Computed values

Formula; Symmetry; experiment; Theory; Volume [Å³ per atom]
Rb2Se5; C2/m; Rb2Se5 (P212121): volume 32.22 Å³/atom (diffraction); PET-OMat-S+D3(BJ) (machine-learned potential); 29.9
BaCa2Sn; Cmcm; -; r²SCAN+SOC; 40.0
CaScSb; I4/mmm; -; DFT (PBEsol); 26.7
ordered Na0.5Li0.5O; P-6m2; -; DFT (PBEsol); 11.0
Ag5Cu4; I4/mmm; -; DFT (r2SCAN); 14.7
La2Ru2GeSi; P4mm; -; DFT (PBEsol); 21.1
Na2YScSe4; P2/m; -; DFT (r2SCAN); 24.2
Nb3N; Pnma; -; PET-OMat-S (machine-learned potential); 15.4
KRbCd2Ir2Cl12; C2; -; DFT (r2SCAN); 28.9
chalcopyrite BeSiP2; -; -; DFT (r2SCAN); 16.7
V4CrMn; P4/mmm; -; DFT (r2SCAN); 12.3
YCu4; I4/mmm; -; DFT (r2SCAN); 15.2